Calculated properties

Crystal	Space group	System	Theory	Result	expt.
WKO3	Pm-3m	-	DFT (r2SCAN)	magnetization M 0.0 μB per atom	-
w-BN	P63mc	-	DFT (r2SCAN)	mean atomic volume 6 Å3/atom	BN (F-43m): volume = 5.91 Å³/atom (diffraction)
Ir2TiO7	P21	-	r²SCAN+rVV10	ΔHf -1.6 eV/atom	-
AlCoMn	P4mm	(110) surface plane	DFT (r2SCAN)	γ_surf 2.0 J/m^2	-
Hf3O4H4	P21/m	-	DFT (r2SCAN)	density ρ 10.28 g cm⁻³; energy above the convex hull of competing phases 15 meV atom⁻¹; crystal binding energy relative to isolated atoms 5.84 eV/atom; DOS at the Fermi level 0.01 per eV per atom	-
CaB2O4(IV)	-	-	DFT (r2SCAN)	ΔHf -2.9 eV/atom	CaB2O4 (Pbcn): formation enthalpy = -2031 kJ/mol (298 K)
HfGaF7	P-1	-	r²SCAN+rVV10	magnetization M 0.0 μB per atom	-
CmCoSi	Pnma	-	DFT (r2SCAN)	mean atomic volume 17 Å3/atom	-
GeTaSe4	Pnnm	-	r²SCAN+rVV10	magnetization M 0.0 μB per atom	-
W2V3CoTe12	P3m1	-	DFT (r2SCAN)	compression modulus 28 GPa	-
MgAl2SiN4	Pmn21	-	diffusion Monte Carlo on cohesion (with LDA's fixed nodes)	E_coh (DMC) 5.61 eV/atom	-
Ca3LaFe4Si4	P4mm	(001) surface	DFT (r2SCAN)	γ_surf 0.5 J/m^2	-